DFT results

* K4V2O7 (space group C2/m), no spin: r²SCAN+U density 2.72 g/cm3
* RaAl2Se4 (space group I422): DD-r²SCANH with spin-orbit coupling Eg^dir − Eg (DD-r2SCANH) 0.00 eV
* TlFeF3 (space group Cmmm): r²SCAN+U total magnetic moment per atom 0.0 Bohr magnetons per atom
* Ga2AlN3 (space group Cmc21): DFT-r2SCAN computed direct gap Eg^dir 3.20 eV; vs measured: Ga2AlN3 (alloy, P63mc): band gap = 4.09 eV (film, photoluminescence peak)
* RbAlF4 (space group P4/mbm): DFT-r2SCAN density 3.81 g/cm3, cohesive energy Ec 4.96 eV per atom
* Zn(OH)2·3H2O (space group Cc): r²SCAN+rVV10 density 2.53 g/cm3, energy relative to competing phases 17 meV atom⁻¹, cohesive energy Ec 3.61 eV per atom
* Sc2V5O8 (space group P2): r²SCAN+U (remark: the magnetic order is undecided) total magnetic moment per atom 0.0 Bohr magnetons per atom
* Li3V5O8 (space group R-3m): DFT-r2SCAN V/N 9 Å3/atom
* Cs2PtH2 (space group I4/mmm): r²SCAN+rVV10 density 6.12 g/cm3, energy relative to competing phases -24 meV atom⁻¹, cohesive energy Ec 2.86 eV per atom
* Rb2Co3S4 (space group Ibam): DFT-r2SCAN current spin polarization P (maximized over direction) 0.0 %, maximal altermagnetic spin-splitting energy 0.00 eV, mean altermagnetic spin-splitting energy ⟨ΔE⟩ 0.000 eV, energy by which the lowest altermagnetic ordering is favored over its best non-AM competitor -59.1 meV per magnetic atom
* Li3BSe3 (space group P63/m): DFT-PBE density 2.54 g/cm3, energy relative to competing phases 3 meV atom⁻¹, cohesive energy Ec 3.56 eV per atom
* Li5CaEuBi3 (space group I4mm): r²SCAN+rVV10 total magnetic moment per atom 0.0 Bohr magnetons per atom
* GdZnGa (space group P63/mmc): DFT-r2SCAN bulk modulus B0 77 GPa
* La4Ti3O12 (space group R-3): DFT-PBE bulk modulus B0 147 GPa
* CaCoMnO5 (space group P-1): PBE+U V/N 12 Å3/atom
* Cu2MgS2 (space group P-3m1): r²SCAN+rVV10 V/N 15 Å3/atom